## InNbHf2C [P4/mmm, tetragonal]
LDA results
volume: 17 Å^3/atom

## KMgAsCl6 [P312]
PET-MAD-S 1.6 (machine-learned potential) results
Hill-averaged shear modulus GH: 9.04 GPa
E_VRH: 23.36 GPa
C11: 42.83 GPa
C12: 19.94 GPa
C13: 12.18 GPa
C33: 17.28 GPa

## In3V2Nb [C2/m, monoclinic]
PBEsol results
minimum optical phonon frequency ω_min at the Γ point (imaginary modes negative): 92.68 cm-1

## spinel cadmium indate, -0.5% uniaxial strain along [001]
r²SCAN+D4 results
volume: 14 Å^3/atom
measured: unstrained CdIn2O4 (Fd-3m): volume = 13.75 Å³/atom (diffraction)

## AlCuZr2 [Pmmm, orthorhombic]
r²SCAN results
near-Fermi-level density of states (DOS, window half-width ≈ 0.2 eV): 0.689 states/eV per atom
mean Fermi velocity ⟨vF⟩: 4.558 10⁵ m/s
direction-averaged Drude plasma frequency: 5.021 eV
bulk resistivity × MFP, directional mean: 10.54 10⁻¹⁶ Ω m²

## MgSO4 [I-4]
PBEsol results
remark: without LO-TO splitting
highest Γ-point phonon frequency: 1131 cm-1
measured: MgSO4 (Pnma): highest zone-centre phonon = 1256 cm⁻¹ (powder, Raman spectroscopy)

## RbNaI2O6 [Pm]
HSE06 results
remark: without LO-TO splitting
highest Γ-point phonon frequency: 839 cm-1

## Zn3Mg2S3Te2 [R3m, rhombohedral], +2% uniaxial strain along [1-100]
PBEsol results
calculated VBM–CBM gap: 0.5 eV

## ZrS2 [C2/m]
HSE06 results
calculated direct band gap: 1.934 eV

## RuIr5Mn2V4 [I4/mmm, tetragonal]
PBEsol results
net magnetic moment μ: 0.6 μB per atom

## Mg2HgSeTe2 [Cm]
r²SCAN results
volume: 32 Å^3/atom

## KO [P-6m2]
MACE-MPA-0+D3(BJ) (machine-learned potential) results
volume: 18 Å^3/atom
measured: KO (Cmce): volume = 19.10 Å³/atom (diffraction)

## SnAgCuY2 [Amm2, orthorhombic]
r²SCAN results
remark: without LO-TO splitting
highest Γ-point phonon frequency: 187 cm-1

## Li2KSbS4 [I-42m, tetragonal]
HSE06 results
bulk elastic modulus: 26 GPa

## InTi3 [I4/mmm, tetragonal], +2% uniaxial strain along [001]
LDA results
volume: 17 Å^3/atom

## MoV5 [Cmmm, orthorhombic]
r²SCAN results
near-Fermi-level density of states (DOS, window half-width ≈ 0.2 eV): 1.360 states/eV per atom

## HfMoSn2S8 [C2/m]
r²SCAN results
enthalpy of formation: -0.8 eV/atom

## potassium hexafluorotantalate [Fm-3m, cubic]
PBEsol+D3(BJ)-ATM results
ν (Hill average): 0.351

## ZrSiC2 [P63mc]
r²SCAN results
volume: 13 Å^3/atom

## NaYOsH6 [F-43m]
PBEsol results
calculated VBM–CBM gap: 2.7 eV

## cubic strontium chloride
PBEsol results
average κL at 300 K: 2.845 W/m·K
mean phonon thermal conductivity κph at 300 K, excluding phonon-isotope scattering: 2.867 W/m·K
measured: thermal conductivity = 2.2074 W/(m K) (ceramic, 299.01 K, hot pressed with 3 vol% TiO2, corrected for TiO2 and radiation, radial heat flow)

## Ga2InSb3 [C2/m, monoclinic]
PET-OMAD-S (machine-learned potential) results
minimum optical phonon frequency ω_min at the Γ point (imaginary modes negative): 26.93 cm-1
average κL at 300 K: 6.114 W/m·K
mean phonon thermal conductivity κph at 300 K, excluding phonon-isotope scattering: 6.145 W/m·K

## Al2In3As5 [I-4m2, tetragonal]
HSE06 results
calculated direct band gap: 1.171 eV

## corundum-type vanadium sesquioxide [R-3c, rhombohedral]
SOGGA11 results
net magnetic moment μ: 0.5 μB per atom